Simulation summary

PtPdMo (Cmmm), 1 + 1 superlattice / HSE03 / calculated electronic band gap 0.00 eV
Pd₃Nb (Pmmn) / MS2 / calculated electronic band gap 0.00 eV
ordered Hf₀.₅Zr₀.₅GeSe₄ (I4̄) / PET-OMAD-S (machine-learned potential) / Hill-averaged shear modulus G_H 29.28 GPa / isotropic Young's modulus in the Voigt–Reuss–Hill (VRH) scheme 78.38 GPa / elastic constant C11 133.0 GPa / elastic constant C12 58.58 GPa / elastic constant C13 54.75 GPa / elastic constant C33 125.6 GPa
orthorhombic Cu₂GeSe₃ / r2SCAN / cell volume per atom 21.6 A^3/atom; vs experiment: Cu2GeSe3 (Cc): volume 21.48 Å³/atom (293 K, diffraction)
InTiCu₆ (Pmm2), 1 + 1 superlattice / AM05 (remark: doubtful: it includes the strain energy of another functional's geometry) / ΔE_f -0.01 eV/atom
Ga₂WNb₂Ta (P4mm), 1 + 1 superlattice / r2SCAN / density of electronic states g(E) within roughly 0.4 eV on either side of the Fermi level 0.617 states/eV per atom
AlNiMg₂ (P6₃/mmc) / PBEsol+DMFT / maximum long-time d-shell magnetic moment in the paramagnetic phase 0.031 Bohr magnetons / largest equal-time local magnetic moment of any d shell 0.900 Bohr magnetons / quasiparticle mass enhancement factor m*/m_b 1.069
CuSc₂Hf (P4/mmm) / PET-OMat-S (machine-learned potential) / cell volume per atom 20.2 A^3/atom
ZnAuPtPd (P4/mmm), 2 + 2 superlattice / r2SCAN / ΔE_f -0.32 eV/atom
AuTiGeSi (P4/nmm) / MN15-L / calculated electronic band gap 0.00 eV
Ba2TaNbO6 (Pmma), 2 + 2 superlattice / BEEF-vdW / density of electronic states g(E) within roughly 0.4 eV on either side of the Fermi level 0.265 states/eV per atom
Ba2CPNIBr (Pm), 2 + 2 superlattice / r2SCAN (remark: doubtful) / direction-averaged hole mass m_h (harmonic mean) 2.042 m0
Pt₂Ir₂PdV (C2/m), 1 + 1 superlattice / LDA / calculated electronic band gap 0.00 eV
LaCa₂GeN (P4/mmm) / LDA / density of electronic states g(E) within roughly 0.4 eV on either side of the Fermi level 0.098 states/eV per atom
Zn₂Au (Fm3̄m) / PBEsol / density of electronic states g(E) within roughly 0.4 eV on either side of the Fermi level 0.355 states/eV per atom
PtCoMgSi₂ (C2/m), 1 + 1 superlattice / M06-SX / calculated electronic band gap 0.00 eV
InAu (P6₃/mmc) / r²SCAN+D3(BJ)-ATM / density of electronic states g(E) within roughly 0.4 eV on either side of the Fermi level 0.395 states/eV per atom
Ag₂CsIBrCl (Pmmn), 2 + 2 superlattice / r2SCAN / mean separation ⟨d⟩ between iodine and its 2 closest neighbors 2.784 Å
LaCaTeSe (P4/mmm), 3 + 3 superlattice / r2SCAN / ΔE_f -2.01 eV/atom
BaCaAg4Ge4 (P4/nmm), 2 + 2 superlattice / PET-MAD-S 1.6 (machine-learned potential) / ΔE_f -0.33 eV/atom
MoCs₂I₆ (P3̄m1) / AM05 / density of electronic states g(E) within roughly 0.4 eV on either side of the Fermi level 0.451 states/eV per atom / DOS spin polarization near E_F 86.33 % / highest spin magnetic moment among all atomic sites 1.784 Bohr magnetons
Ba2Sr2AgAuO4F2 (Cm), 2 + 2 superlattice / r2SCAN / cell volume per atom 20.7 A^3/atom
Ni₃Mo (P4/mmm) / r2SCAN (remark: doubtful) / magnetization M 0.38 μ_B/atom
NiCoZrHf (Amm2) / RPA@r²SCAN / ΔE_f -0.36 eV/atom
ordered Ba₀.₅Sr₀.₅Sb₂ (P1̄), 2 + 2 superlattice / LDA (remark: doubtful: it includes the strain energy of another functional's geometry) / ΔE_f -0.77 eV/atom
ordered ZnS₀.₅Te₀.₂₅Se₀.₂₅ (I4̄), 1 + 1 superlattice / PET-OMat-S (machine-learned potential) / Debye temperature derived from elastic moduli 282.0 K
InCu₃ (I4/mmm) / PBEsol / density of electronic states g(E) within roughly 0.4 eV on either side of the Fermi level 0.285 states/eV per atom
Sn₂NiCdN₄ (P222₁), 2 + 2 superlattice / HSE06 / highest spin magnetic moment among all atomic sites 1.677 Bohr magnetons
Au₃Pd₃Mo₂ (Pmmm), 1 + 1 superlattice / PBEsol / mean separation ⟨d⟩ between palladium and its 12 closest neighbors 2.788 Å
SnSrN₂ (I4̄2d) / PBEsol / cell volume per atom 16.8 A^3/atom
Al₄Ru₆WTi (Pmmm), 1 + 1 superlattice / PET-MAD-S 1.6 (machine-learned potential) / bulk modulus B 204 GPa
Cd₃S₂Se (Cc) / r²SCAN+rVV10 / lowest photon energy hν with α ≥ 10 μm⁻¹ 2.992 eV / R at 589 nm 19.31 % / real part of the complex refractive index at 589 nm 2.543 / extinction coefficient at 589 nm 0.231 / real part of the complex refractive index at 193 nm 2.153 / extinction coefficient at 193 nm 1.737